DFT results

A (110) slab of gamma-copper(I) bromide [F-43m] (8.1 Å thick film) was studied in DFT (r2SCAN), where its computed minimum vertical band gap equals 1.725 eV. Measurements on bulk CuBr (zinc blende, F-43m) find a band gap of 3.05 eV (298 K).
Sb replacing P (Sb_P) (next to 3 Mn and 6 Ni) in MnNiP [P-62m] (1-in-9 replacement) was studied in DFT (PBE), where its density of electronic states g(E) within roughly 0.4 eV on either side of the Fermi level equals 0.658 states/eV per atom, its spin polarisation of the electronic states near the Fermi level equals -41.84 %, its net spin magnetization integrated over the cell equals 21.06 μB and its highest spin moment of any atom equals 2.408 μB.
A neutral vacant Ge site (Vac_Ge) (site 1 of 4) in Ge2Si3 [R3m] (germanium-rich, 40 atoms/cell) was studied in DFT (PBE), where its formation enthalpy equals 3.13 eV.
AlB2GaN6Sc2 [Cm] was studied in PET-OMAD-S (machine-learned potential), where its enthalpy of formation equals -1.08 eV per atom.
Within PET-OMAD-S+D3(BJ) (machine-learned potential), AlN2Sc [P4/mmm] is found to have a bulk modulus B_0 of 223 GPa.
Within DFT (PBE), m-zirconia is found to have a lattice parameter a of 5.190 Å, a lattice constant b of 5.242 Å, a cell length c of 5.378 Å and an angle between the a and c axes of the conventional cell of 99.68 °. Experiment gives ZrO2 (P21/c) a = 5.151, b = 5.212, c = 5.317 Å (high-resolution neutron powder diffraction, on the paper's own axes).
Within DFT (PBEsol), Cd3In3Mg2 [P1] is found to have a density of electronic states g(E) within roughly 0.4 eV on either side of the Fermi level of 0.369 states/eV per atom.
B2Fe3Ni [Fmm2] was studied in DFT (PBEsol), where its lattice parameter a equals 4.164 Å, its lattice constant b equals 7.036 Å, its cell length c equals 7.094 Å, its calculated density equals 7.920 g/cm³, its mean nearest-neighbour (NN) spacing equals 2.118 Å and its min. internuclear distance equals 2.082 Å.
Cu replacing Mg (Cu_Mg) (site 2 of 2) in MgO3Zn2 [Cm] (1-in-6 replacement) was studied in DFT-LDA, where its lattice parameter a equals 11.66 Å, its lattice constant b equals 3.217 Å, its cell length c equals 7.558 Å, its mean dopant-site bond length (CN = 4) equals 1.958 Å and its ΔV/V (per-atom volumes) equals -0.190 %.
Within DFT-LDA, SSe2TeW2 [Pm] (remark: doubtful: it includes the strain energy of another functional's geometry) is found to have an E_mix (ref. WSSe and WTeSe, both Pm) of 16.67 meV/atom.
Within DFT (PBEsol), vanadium replacing Ti in SiTiY [P4/nmm] (with 25% vanadium) is found to have a density of electronic states g(E) within roughly 0.4 eV on either side of the Fermi level of 1.047 states/eV per atom.
Within PBE+D3(BJ), Sb replacing Te (Sb_Te) (site 4 of 4) in MoTe4W [P21/m] (with 12.5% antimony) is found to have a lattice parameter a of 6.383 Å, a lattice constant b of 3.465 Å, a cell length c of 13.12 Å, a mean dopant-site bond length (CN = 3) of 2.834 Å and a ΔV/V (per-atom volumes) of -1.342 %.